Simulation summary

La2ZrS5 (#26) | r2SCAN meta-GGA | volume 22.6 Å³/atom [experimental value: La2ZrS5 (Pnma): volume 21.71 Å³/atom (100 K, diffraction)]
MnBe2 (#194) | r2SCAN meta-GGA | formation energy -0.23 eV/atom
Ni2Mn5O12 (#2) | DFT (PBE) | largest atomic moment 2.35 μB | lead of parallel spins over the best other order -117 meV per magnetic atom
Cs3CuCoO5 (#1) | r2SCAN meta-GGA | volume 22.4 Å³/atom
LuOCl (lutetium oxychloride) (#12) | r2SCAN meta-GGA | volume 19.5 Å³/atom
CaMg2TeO6 (P-1) | r2SCAN meta-GGA | volume 12.2 Å³/atom
InTaO3 (#221) | HSE06 hybrid DFT | calculated least direct gap 0.45 eV
MnCuP (#93) | r2SCAN meta-GGA | formation energy -0.36 eV/atom
SrIr2Sn2 (#129) | r2SCAN meta-GGA | formation energy -0.52 eV/atom
CsMgAlCl6 (#216) | r²SCAN+rVV10 | volume 25.7 Å³/atom
TlVMo3S8 (P-6m2) | r²SCAN+rVV10 | volume 21.8 Å³/atom
BaCuSe2 (#129) | r2SCAN meta-GGA | density 6.05 g/cm³ | cohesive energy 3.91 eV/atom | states at Fermi level 0.11 per eV per atom
Ca2PbIrO6 (#7) | r2SCAN meta-GGA | largest atomic moment 0.99 μB | magnetisation 0.00 T | lead of parallel spins over the best other order -107 meV per magnetic atom
Sc2Rh6B (#225) | r2SCAN meta-GGA | calculated band gap 0.00 eV
Mn2Cl5 (#15) | r2SCAN meta-GGA | volume 23.6 Å³/atom
NiRhZnGa (#216) | r2SCAN meta-GGA | formation energy -0.48 eV/atom
CsOsO3 (P-6m2) | r2SCAN meta-GGA | density 6.69 g/cm³ | energy above competing phases -25 meV/atom | cohesive energy 4.90 eV/atom
LuNbCo2Sb2 (#122) | DFT (PBE) | formation energy -0.57 eV/atom
AgTe3 (#5) | r2SCAN meta-GGA | volume 34.1 Å³/atom [experimental value: AgTe3 (R3m): volume 28.44 Å³/atom (diffraction)]
Mg2FeWO6 (#1) | r²SCAN+U | magnetic moment 0.40 μB/atom
LaTe3 (lanthanum tritelluride) (#63) | rev-vdW-DF2 | magnetic moment 0.00 μB/atom
CsSrThF7 (#38) | HSE06 hybrid DFT | calculated least direct gap 7.73 eV | density 4.55 g/cm³ | energy above competing phases 53 meV/atom
cubic lanthanum titanium trioxide | DFT (PBE) | calculated band gap 0.00 eV [experimental value: LaTiO3 (Pnma): band gap 0.1 eV (300 K, optical conductivity)]
LiFeAs (lithium iron arsenide) (#129) | r²SCAN+rVV10 | magnetic moment 0.00 μB/atom